DFT results

* sphalerite ZnSe, ε$_{biax}$ = +2.25% in the (001) plane: GW (G0W0 from PBE) computed energy gap 2.2 eV; vs measured: unstrained ZnSe (zincblende, F-43m): band gap 2.67 eV
* GaAl2P2Sb in P3m1, +2% uniaxial strain along [0001]: GW (G0W0 from PBE) computed energy gap 0.5 eV
* zinc-blende BeS: PBEsol harmonic mean of the directional hole effective masses 0.452 m_0, G$_{H}$ 65.97 GPa, polycrystalline Young's modulus (Hill) 161.2 GPa, elastic modulus C$_{11}$ 159.5 GPa, elastic modulus C$_{12}$ 65.16 GPa
* bcc Nb, ε$_{biax}$ = +1.5% in the (001) plane: LAK (remark: doubtful) strain energy E$_{s}$ 5.733 meV per atom
* tetragonal Cd1 Ti1 in No. 129, ε$_{biax}$ = +2% in the (001) plane: PBEsol resistivity–mean free path product in the basal plane 13.81 10⁻¹⁶ Ω m², ρ$_{0}$ × λ (∥ c) 16.07 10⁻¹⁶ Ω m², average of the two in-plane principal stresses (tension taken as positive) 2.599 GPa
* trigonal ordered Ga$_{0.5}$Al$_{0.5}$As in No. 156, at a pressure of 2 GPa: PBEsol relative volume change -2.593 %
* hexagonal Ni1 Te1 in No. 194, at the lattice parameters of PdTe: PBEsol (remark: without LO-TO splitting) highest phonon wavenumber at q = 0 (without LO–TO splitting) 109 1/cm
* TiHfCP in P3m1: PBE (remark: doubtful: it includes the strain energy of another functional's geometry) ΔE$_{f}$ -0.9 eV per atom
* cubic NbC: PBEsol elastic modulus C$_{44}$ 170.3 GPa, Drude plasma energy ħω_p averaged over directions 7.574 eV, bulk resistivity × MFP, directional mean 7.095 10⁻¹⁶ Ω m², Poisson's ratio ν$_{H}$ in the Hill approximation 0.229, longitudinal wave velocity of the polycrystalline aggregate 8.751 km s⁻¹, polycrystalline transverse sound velocity 5.189 km s⁻¹; vs measured: C44 150 GPa (rock salt, single crystal), Poisson's ratio 0.21 (fcc)
* cubic Hf1 Pt1 Si1 in No. 216, +2.4% (001) biaxial strain, out-of-plane dimension fixed: LDA harmonic mean of the directional hole effective masses 0.400 m_0
* hexagonal Co6 Ta1 Ti1 in No. 187: EAM (force field) elastic modulus C$_{44}$ 56.15 GPa, Poisson's ratio ν$_{H}$ in the Hill approximation 0.348, longitudinal wave velocity of the polycrystalline aggregate 5.259 km s⁻¹, polycrystalline transverse sound velocity 2.538 km s⁻¹, θ$_{D}$^el 366.7 K
* tetragonal Ag1 Pt1 in No. 123: r2SCAN computed energy gap 0.0 eV
* hexagonal NbB$_{2}$, at a pressure of 6 GPa: PBEsol length of lattice vector a 3.077 angstrom, lattice parameter c 3.265 angstrom, density 7.106 g/cm³, average nearest-neighbor distance 1.988 angstrom, shortest Nb–X distance (X in the first shell) 2.412 angstrom, maximum first-shell bond length around niobium 2.412 angstrom; vs measured: NbB2 (AlB2 type, P6/mmm) at ambient pressure: a = 3.086, c = 3.318 Å; NbB2 (hexagonal, P6/mmm) at ambient pressure: density 6.97 g/cm³
* trigonal C1 Hf2 N2 Ti1 in No. 164: PBEsol volume per atom 11 Å3/atom
* cubic Pb2 Si1 in No. 225: PBE density of states N(E) averaged over approximately E$_{F}$ ± 0.2 eV 0.385 states/eV per atom, mean Fermi speed 7.914 10⁵ m/s
* rhombohedral C1 Ca1 N2 in No. 166, at a pressure of 2 GPa: PET-OMat-S (machine-learned potential) volume per atom 14 Å3/atom; vs measured: C1 Ca1 N2 (R-3m) at ambient pressure: volume 14.54 Å³/atom (diffraction)